Computed values

1. VMo3Cu4Al4 (I4mm, tetragonal): PBEsol volume per atom 13.7 Å^3/atom
2. TiGe3C4 (P3m1, trigonal): PBEsol (remark: without LO-TO splitting) highest phonon wavenumber at q = 0 (without LO–TO splitting) 757 cm⁻¹
3. K3Na2AgTe3 (Amm2, orthorhombic): PBEsol E_form -0.82 eV per atom
4. enargite Cu3AsS4, +1% biaxial strain in the (100) plane, other dimensions held: HSE06 (remark: doubtful: the result may owe much to the strain of another method's geometry) theoretical E_gap 0.91 eV [lab value: unstrained Cu3AsS4 (Pmn21): band gap 1.24 eV]
5. VRu2 (Immm, orthorhombic): OFR2 volume per atom 13.4 Å^3/atom
6. CaGeP2O8 (C2/m, monoclinic), on the lattice of CaSnP2O8: TPSSh theoretical lowest direct bandgap 5.162 eV
7. Ti4Se5 (I4/m, tetragonal): r2SCAN volume per atom 18.9 Å^3/atom
8. AgCd2GaSe4 (I-42m, tetragonal): PET-OMat-S+D3(BJ) (machine-learned potential) lowest zone-center optical phonon frequency (negative if imaginary) 27.80 cm⁻¹
9. InGa3Al2As6 (Cm): optB86b-vdW theoretical E_gap 0.43 eV
10. NaLi2S9 (Imm2, orthorhombic): r2SCAN E_form -0.52 eV per atom
11. Pb7SnSe8 (Fm-3m, cubic): PBEsol volume per atom 28.1 Å^3/atom
12. Al2TeSe4 (I4/m), -2% uniaxial strain along [110]: PBEsol (remark: without LO-TO splitting) highest phonon wavenumber at q = 0 (without LO–TO splitting) 402 cm⁻¹